DFT results

Within DFT (r2SCAN), Mg2Mn3Si5N10 [P1] (remark: the magnetic order is undecided) is found to have a highest magnetic moment on any atom of 3.72 μB, a saturation magnetization of 0.28 T and a magnetic energy difference ΔE = E_other − E_FM (lowest-energy other order) of -348 meV per magnetic atom.

Within DFT (r2SCAN), Fe2(NH3)2S3 [C2] is found to have a highest magnetic moment on any atom of 3.26 μB, a saturation magnetization of 0.00 T and a magnetic energy difference ΔE = E_other − E_FM (lowest-energy other order) of -527 meV per magnetic atom.

Within DFT (r2SCAN), LaFe2P2 [I4/mmm] is found to have a highest magnetic moment on any atom of 2.34 μB, a saturation magnetization of 0.00 T, a magnitude of the spin polarisation of the Fermi-level density of states of 0.0 % and a magnetic energy difference ΔE = E_other − E_FM (lowest-energy other order) of -108 meV per magnetic atom.

Within DFT (r2SCAN), SrCo2As2 [I4/mmm] is found to have a highest magnetic moment on any atom of 1.08 μB, a saturation magnetization of 0.00 T, a magnitude of the spin polarisation of the Fermi-level density of states of 0.0 % and a magnetic energy difference ΔE = E_other − E_FM (lowest-energy other order) of -5 meV per magnetic atom.

CrTi2O5 [Cmcm] was studied in DFT-PBE, where its highest magnetic moment on any atom equals 2.45 μB, its saturation magnetization equals 0.50 T, its magnitude of the spin polarisation of the Fermi-level density of states equals 97 % and its magnetic energy difference ΔE = E_other − E_FM (lowest-energy other order) equals 15 meV per magnetic atom.

Zr4Fe4Si7 [I4/mmm] was studied in DFT (r2SCAN), where its highest magnetic moment on any atom equals 1.65 μB and its magnitude of the spin polarisation of the Fermi-level density of states equals 0.0 %.

Within r2SCAN+U, Cd3Mn2O5 [C2/m] is found to have a highest magnetic moment on any atom of 4.25 μB, a saturation magnetization of 0.00 T and a magnetic energy difference ΔE = E_other − E_FM (lowest-energy other order) of -19 meV per magnetic atom.

Within r2SCAN+rVV10, Ba5Tl2Bi [I4/mcm] is found to have a highest magnetic moment on any atom of 0.13 μB, a saturation magnetization of 0.03 T, a magnitude of the spin polarisation of the Fermi-level density of states of 75 % and a magnetic energy difference ΔE = E_other − E_FM (lowest-energy other order) of 49.8 meV per magnetic atom.

Li4CaZnFe4O10 [Cm] was studied in DFT (r2SCAN), where its highest magnetic moment on any atom equals 3.55 μB, its saturation magnetization equals 0.00 T and its magnetic energy difference ΔE = E_other − E_FM (lowest-energy other order) equals -285.8 meV per magnetic atom.

Cs3MnF7 [P4/mbm] was studied in DFT (r2SCAN) (remark: the magnetic order is undecided), where its highest magnetic moment on any atom equals 2.44 μB and its saturation magnetization equals 0.16 T.

Within DFT-PBE, MnFeB2 [Pmc21] is found to have a highest magnetic moment on any atom of 1.71 μB, a saturation magnetization of 1.14 T, a magnitude of the spin polarisation of the Fermi-level density of states of 64 % and a magnetic energy difference ΔE = E_other − E_FM (lowest-energy other order) of 74 meV per magnetic atom. Experimentally, MnFeB2 (alloy, Pnma) has a saturation moment per atom of 0.6816 μB (magnetometry).

NaMnO2 [C2/c] was studied in r2SCANh, where its highest magnetic moment on any atom equals 3.29 μB, its saturation magnetization equals 0.00 T and its magnetic energy difference ΔE = E_other − E_FM (lowest-energy other order) equals -27 meV per magnetic atom. In experiments on NaMnO2 (C2/m), the ordered moment is 2.92 μB (for Mn, neutron powder diffraction).

Within DFT (r2SCAN), NaSrFe2O6 [R3] (remark: the magnetic order is undecided) is found to have a highest magnetic moment on any atom of 2.48 μB and a saturation magnetization of 0.10 T.

Within DFT (r2SCAN), VPS [Pmn2_1] is found to have a highest magnetic moment on any atom of 1.75 μB, a saturation magnetization of 0.00 T, a magnitude of the spin polarisation of the Fermi-level density of states of 0.0 % and a magnetic energy difference ΔE = E_other − E_FM (lowest-energy other order) of -4 meV per magnetic atom.

RbCrVF6 [Imma] was studied in DFT (r2SCAN), where its highest magnetic moment on any atom equals 2.59 μB, its saturation magnetization equals 0.51 T, its magnitude of the spin polarisation of the Fermi-level density of states equals 100 % and its magnetic energy difference ΔE = E_other − E_FM (lowest-energy other order) equals 10 meV per magnetic atom.

Within DFT (r2SCAN), Rb4Cu2Fe4O9 [C2] is found to have a highest magnetic moment on any atom of 3.49 μB, a saturation magnetization of 0.00 T and a magnetic energy difference ΔE = E_other − E_FM (lowest-energy other order) of -427 meV per magnetic atom.

Mg4VO5 [I4/mmm] was studied in DFT (r2SCAN), where its highest magnetic moment on any atom equals 2.12 μB, its saturation magnetization equals 0.00 T and its magnetic energy difference ΔE = E_other − E_FM (lowest-energy other order) equals -262 meV per magnetic atom.

MgFe2CrO6 [Pna2_1] was studied in DFT (r2SCAN), where its highest magnetic moment on any atom equals 3.68 μB, its saturation magnetization equals 0.00 T and its magnetic energy difference ΔE = E_other − E_FM (lowest-energy other order) equals -204.7 meV per magnetic atom.

LaThI6 [Pm] was studied in r2SCAN+rVV10, where its highest magnetic moment on any atom equals 0.10 μB, its saturation magnetization equals 0.00 T, its magnitude of the spin polarisation of the Fermi-level density of states equals 61 % and its magnetic energy difference ΔE = E_other − E_FM (lowest-energy other order) equals 13 meV per magnetic atom.

Within DFT (r2SCAN), TmMn6Ge6 [P6/mmm] (remark: 4f moments left out) is found to have a highest magnetic moment on any atom of 2.44 μB, a saturation magnetization of 0.00 T, a magnitude of the spin polarisation of the Fermi-level density of states of 0.0 % and a magnetic energy difference ΔE = E_other − E_FM (lowest-energy other order) of -20 meV per magnetic atom.

Within r2SCAN+rVV10, K2Mn4GeSe3 [Amm2] is found to have a highest magnetic moment on any atom of 3.97 μB, a saturation magnetization of 0.00 T and a magnetic energy difference ΔE = E_other − E_FM (lowest-energy other order) of -427 meV per magnetic atom.

Rb2KFeF5 [Pmm2] was studied in hybrid DFT (HSE06), where its highest magnetic moment on any atom equals 3.46 μB, its saturation magnetization equals 0.00 T and its magnetic energy difference ΔE = E_other − E_FM (lowest-energy other order) equals -27 meV per magnetic atom.

Cs4Pu3O11 [C2/m] was studied in DFT (r2SCAN), where its highest magnetic moment on any atom equals 1.80 μB.

Within DFT (r2SCAN), Cs2AgAs2O7 [Imm2] is found to have a highest magnetic moment on any atom of 0.42 μB and a saturation magnetization of 0.00 T.

Within r2SCAN+U, Sr2MnVO6 [Fm-3m] is found to have a highest magnetic moment on any atom of 3.40 μB, a saturation magnetization of 0.00 T, a magnitude of the spin polarisation of the Fermi-level density of states of 0.0 % and a magnetic energy difference ΔE = E_other − E_FM (lowest-energy other order) of -6 meV per magnetic atom.

Co2VO6 [P42/mnm] was studied in DFT (r2SCAN), where its highest magnetic moment on any atom equals 0.32 μB, its saturation magnetization equals 0.15 T, its magnitude of the spin polarisation of the Fermi-level density of states equals 100 % and its magnetic energy difference ΔE = E_other − E_FM (lowest-energy other order) equals 22 meV per magnetic atom.

NaCu2Mo2Cl9 [P-6] was studied in DFT (r2SCAN), where its highest magnetic moment on any atom equals 1.75 μB and its saturation magnetization equals 0.00 T.

Within DFT-PBE, Fe3As [Pm-3m] is found to have a highest magnetic moment on any atom of 2.60 μB, a saturation magnetization of 1.79 T, a magnitude of the spin polarisation of the Fermi-level density of states of 33 % and a magnetic energy difference ΔE = E_other − E_FM (lowest-energy other order) of 22 meV per magnetic atom.

Within r2SCAN+U, FeReO5 [C2/c] is found to have a highest magnetic moment on any atom of 3.69 μB, a saturation magnetization of 0.00 T and a magnetic energy difference ΔE = E_other − E_FM (lowest-energy other order) of -217 meV per magnetic atom.

SrTcO3 [Pm-3m] was studied in DFT (r2SCAN), where its highest magnetic moment on any atom equals 1.46 μB, its saturation magnetization equals 0.00 T and its magnetic energy difference ΔE = E_other − E_FM (lowest-energy other order) equals -440 meV per magnetic atom. When SrTcO3 (orthorhombic perovskite, Pnma) is measured, the ordered moment is 2.13 μB (for Tc, 4 K).

Within DFT (r2SCAN), V3Ni3Pt4Be2 [I-4m2] is found to have a highest magnetic moment on any atom of 1.37 μB, a saturation magnetization of 0.00 T, a magnitude of the spin polarisation of the Fermi-level density of states of 0.0 % and a magnetic energy difference ΔE = E_other − E_FM (lowest-energy other order) of -42.5 meV per magnetic atom.

Within r2SCAN+U, KCoPO4·H2O [Pc] is found to have a highest magnetic moment on any atom of 2.61 μB, a saturation magnetization of 0.00 T and a magnetic energy difference ΔE = E_other − E_FM (lowest-energy other order) of -3 meV per magnetic atom.